Calculated properties

According to HSE06, rock-salt YN [Fm-3m] ((110) plane strained biaxially by -0.8%) has a computed minimum direct energy gap of 1.481 eV, an E(ε) − E(0) of 2.412 meV/atom and a mean in-plane stress σ_∥ (positive = tensile) of -3.229 GPa. In experiments on unstrained YN (Fm-3m), the smallest direct gap is 1.45 eV (powder, optical absorption edge). According to HSE06, SrYF5 [P4/mmm] has a computed minimum direct energy gap of 8.668 eV. According to HSEsol, C2H6N10O2 [P-1] has a computed minimum direct energy gap of 4.718 eV. At the vdW-DF-cx level, ordered Al0.5Ga0.5Sb0.75As0.25 [P3m1] (remark: doubtful: the gap is so narrow that the bands may be crossed or inverted) shows a computed minimum direct energy gap of 0.127 eV.